- Cs2AsNO6 in Pmm2, orthorhombic: PBEsol computed band-gap energy 2.46 eV
- sphalerite ZnTe, at p = 2 GPa: TASK computed band-gap energy 2.79 eV; vs observed: ZnTe (F-43m) at ambient pressure: band gap 2.26 eV (bulk)
- ThSe2Cl2 in C2/m, -3% biaxial strain in the (001) plane: DD-r2SCANH computed band-gap energy 2.65 eV
- iron cobalt tin silicide Fe8Co2SnSi in I4/mmm, tetragonal: r2SCAN computed band-gap energy 0.00 eV
- RaP2O6 in P-31m, trigonal: TASK computed band-gap energy 7.01 eV
- titanium oxide TiO2 in Pmmn, orthorhombic: DD-RSH-CAM+SOC computed band-gap energy 6.16 eV; vs observed: TiO2 (phase not stated): band gap 3.2 eV (bulk)
- Lu4N2Te2Se in C2/m, monoclinic: r2SCAN+D3(BJ) computed band-gap energy 1.13 eV
- Ga2TeSe in P-6m2, hexagonal, +1.2% strain applied along the [11-20] axis: DD-r2SCANH+SOC computed band-gap energy 1.03 eV; vs observed: GaTe0.5Se0.5 (alloy, monoclinic, C2/m): band gap 1.8 eV (nanostructure, photoluminescence)